First-principles data

Formula, Symmetry, System, observed, Theory, Remark, V/N [Å3/atom]
Fe2Pd8Ni, C2/m, -, -, MACE-MPA-0 (machine-learned potential), -, 15
Zr3Se, Cmcm, +3% uniaxial strain along [010], -, hybrid DFT (HSE06), -, 21
VPt4Si5, P3m1, +1.6% biaxial strain in the (0001) plane, -, SCAN+rVV10, -, 16
tetragonal diplatinum silicide, -, +2% uniaxial deformation along [110], unstrained Pt2Si (I4/mmm): volume = 15.49 Å³/atom (diffraction), hybrid DFT (HSE06), -, 15
Zr3Nb3Ir2, Pmm2, -, -, DFT (r2SCAN), -, 18
Ba2C3, Pnnm, -, -, MACE-MPA-0 (machine-learned potential), doubtful, 23
TaNb2S3Se3, P3m1, -, -, r2SCAN+D3(BJ), -, 21
hexagonal lanthanum oxide, -, -, La2O3 (Ia-3): volume = 18.62 Å³/atom (diffraction), PET-OMAD-S (machine-learned potential), doubtful: it relaxed to a cell whose proportions differ from the given one's by over 8%, 16
RbKHgSb, P-6m2, -, -, SevenNet-l3i5 (machine-learned potential), -, 39
Na4SrCS, P-6m2, -, -, DFT (PBEsol), -, 23
211 MAX phase vanadium aluminum carbide, -, -, -, MACE-MPA-0 (machine-learned potential), -, 12
Sr4Zn, I4/mmm, +2.4% biaxial strain in the (100) plane, -, DFT-LDA, -, 38
S8O, Pca21, at 6 GPa, S8O (Pca21) at ambient pressure: volume = 23.66 Å³/atom (diffraction), rev-vdW-DF2, -, 18
In4GaP5, I-4, -, -, DFT (PBEsol), -, 24
Ba3BiO, Pm-3m, -1% biaxial strain in the (111) plane, -, DFT (r2SCAN), -, 32
Sc2AlBN4, Pm, -, -, DFT (r2SCAN), -, 10